With DFT-PBE, we obtain for MoSi2-type FeAl2 (I4/mmm) an average volume per atom of 13 Å³ per atom.
With PET-OMat-S (machine-learned potential), we obtain for Sn4SiCGe4 (Imm2, orthorhombic) an average volume per atom of 25 Å³ per atom.
Calculations on Li3PS4 (I-42m) with DFT-r2SCAN yield an average volume per atom of 20 Å³ per atom.
Calculations on Mo3Co3Ge2Si2 (Pm, monoclinic) with DFT-PBEsol yield an average volume per atom of 14 Å³ per atom.
Calculations on Si6Ge5C (P1) with DFT-PBEsol yield an average volume per atom of 19 Å³ per atom.
With PBE+D3(BJ), we obtain for MoReS4 (Cm) an average volume per atom of 17 Å³ per atom.
With DFT-PBE, we obtain for BaSrHf2O6 (Imm2, orthorhombic) an average volume per atom of 15 Å³ per atom.
Calculations on orthorhombic bismuth selenide with DFT-PBE yield an average volume per atom of 30 Å³ per atom. When Bi2Se3 (Pnma) is measured, the volume is 28.11 Å³/atom (diffraction).
Calculations on Ga3AsP2 (Cmc21, orthorhombic) with DFT-PBEsol yield an average volume per atom of 21 Å³ per atom.
With PET-OMat-S (machine-learned potential), we obtain for Nb2GeS (Imm2, orthorhombic) an average volume per atom of 17 Å³ per atom.
Calculations on FePd3 (Pmmm, orthorhombic) with DFT-PBE yield an average volume per atom of 15 Å³ per atom.
Calculations on GST (Ge2Sb2Te5) (Cm, monoclinic) with DFT-PBE yield an average volume per atom of 32 Å³ per atom.
Calculations on HfZr3 (Imm2, orthorhombic) with DFT-PBE yield an average volume per atom of 23 Å³ per atom.
With DFT-PBE, we obtain for KNaPbP2 (P-4m2, tetragonal) an average volume per atom of 33 Å³ per atom.
With DFT-PBE, we obtain for zinc-blende HgSe (F-43m) an average volume per atom of 31 Å³ per atom. In experiments on it, the volume is 27.98 Å³/atom (diffraction).
Calculations on In3W (Fm-3m, cubic) with PET-OMat-S (machine-learned potential) yield an average volume per atom of 22 Å³ per atom.